| Crystal | Space group | Case | Functional | Result | expt. |
|---|---|---|---|---|---|
| Li<sub>2</sub>CdZnGa<sub>6</sub>As<sub>8</sub> | Pmm2 | (118) facet | r²SCAN+rVV10 | specific surface energy 0.76 J m⁻² | - |
| SiB<sub>4</sub>P<sub>3</sub> | P-43m | - | r2SCAN meta-GGA | net spin moment 0.00 Bohr magnetons per atom | - |
| hexagonal NbSi<sub>2</sub> | - | (10-13) facet | r2SCAN meta-GGA | workfunction 4.63 eV | NbSi2 (P6222): work function 4.19 eV (298 K) |
| TiNi<sub>11</sub>Be<sub>8</sub> | P4/mmm | (001) facet, spin polarisation off | r2SCAN meta-GGA | specific surface energy 2.78 J m⁻² | - |
| Ti2Fe2Ir2ZnSi | P-4m2 | - | r²SCAN, harmonic | r2SCAN rms vibrational amplitude of Zn per Cartesian direction at 298 K 0.062 Å | - |
| Ca<sub>2</sub>La<sub>2</sub>TeSe<sub>3</sub> | R-3m | - | r²SCAN+rVV10 | G-modulus 33 GPa; Young's modulus 84 GPa | - |
| VO | Pbcm | - | r2SCAN meta-GGA | E<sub>form</sub> -2.22 eV/atom | VO (Fm-3m): formation enthalpy -100 kcal/mol (298 K) |
| MgBeBN | P6<sub>3</sub>/mmc | (10-10) facet | r2SCAN meta-GGA | specific surface energy 1.82 J m⁻² | - |
| NaSnP | P6<sub>3</sub>mc | - | HSE06 hybrid DFT | calculated energy gap 1.06 eV | optical gap 0.95 eV (from a Tauc plot for an indirect gap, at an unstated temperature, by diffuse reflectance) |
| C<sub>10</sub>H<sub>17</sub> | P-1 | - | DD-r²SCANH | calculated energy gap 5.29 eV | - |
| Re<sub>4</sub>CN | P-6m2 | - | r2SCAN meta-GGA | G-modulus 243 GPa; Young's modulus 612 GPa | - |
| Na4ZnP2 | R-3m | - | r2SCAN meta-GGA | G-modulus 14 GPa; Young's modulus 35 GPa | - |
| Pb<sub>4</sub>La<sub>2</sub>O<sub>7</sub> | P-1 | - | HSE06 hybrid DFT | E<sub>form</sub> -1.99 eV/atom | - |
| CaBiSbO6 | P312 | carriers: electrons | full matrix elements in PBEsol, on HSE06's bands | μ<sub>n</sub> computed using full matrix elements 83 cm²/(V s) | - |
| chalcopyrite BeSiAs<sub>2</sub> | I-42d | - | Kwant, on bands from HSE06 with spin-orbit coupling | peak forward tunneling current density -3.9 log₁₀ of A/cm²; tunneling resistance-area product (RA) at zero bias 1.9 log₁₀ of Ω cm²; tunnelling current at a reverse bias of 0.3 V -0.8 log₁₀ of A/cm² | - |
| Zr<sub>3</sub>SeS<sub>5</sub> | P31m | - | r²SCAN+rVV10 | frequency of the lowest-lying optic mode at the zone centre 66 cm-1; maximum phonon frequency ω<sub>max</sub> at Γ (with NAC) 342 cm-1; birefringence Δn at zero frequency 4.16; lowest polar phonon frequency 139 cm-1 | - |